- trilithium phosphate (Li3PO4) in Pnma, +1% (010) biaxial strain: DFT-PBEsol (remark: without LO-TO splitting) highest optical phonon frequency at Γ 1119 cm⁻¹ [measured: unstrained Li3PO4 (Pnma): highest zone-centre phonon 1153 cm⁻¹ (powder, infrared absorption)]
- Hf11Mo in Immm: DFT-r2SCAN volumetric mass density 13.12 g/cm3, mean NN distance 2.886 angstrom, a-axis lattice constant 4.840 angstrom, length of lattice vector b 7.384 angstrom, length of lattice vector c 14.58 angstrom, d_avg (Hf site to first-shell neighbours) 3.176 angstrom